First-principles data

| Crystal | Space group | Case | Method | V/N [Å3/atom] | lab value |
|---|---|---|---|---|---|
| Ag2CoSnS4 (silver cobalt tin sulfide) | I-4 | -1% (001) biaxial strain | DFT (PBEsol) | 21.3 | - |
| Mo3Rh intermetallic | Pm-3n | +0.75% (110) biaxial strain | DFT (PBEsol) | 15.1 | - |
| CaMg5As4 (calcium magnesium arsenide) | P-3m1 | +2% (0001) biaxial strain | r2SCAN meta-GGA | 22.8 | - |
| KPdF6 (potassium palladium fluoride) | R-3m | - | MACE-MPA-0 (machine-learned potential) | 17.7 | - |
| Lu2SSe2 | C2/m | ordered variant in Immm | r2SCAN meta-GGA | 26.0 | - |
| C7H6FN3O4S2 | P1 | +2.4% (001) biaxial strain | rVV10 | 11.4 | - |
| Ni5GaP (nickel gallium phosphide) | P4/mmm | - | HSE06 hybrid DFT | 11.2 | - |
| Se | R-3 | under an applied pressure of 1.5 GPa | r2SCAN+D3(BJ) | 25.1 | Se (R-3) at ambient pressure: volume 27.51 Å³/atom (diffraction) |
| HgPbZn2Te4 (mercury lead zinc telluride) | C2/m | - | SG4 | 25.9 | - |
| Cr2InTaO6 (chromium indium tantalum oxide) | R3 | - | PET-OMat-S (machine-learned potential) | 12.2 | - |
| ordered MnS0.75Se0.25 | P3m1 | - | SevenNet-l3i5 (machine-learned potential) | 23.4 | - |
| BaCuO2 (barium copper oxide) | Cmmm | uniaxially strained by +1.6% along [010] | HSE12s | 15.2 | - |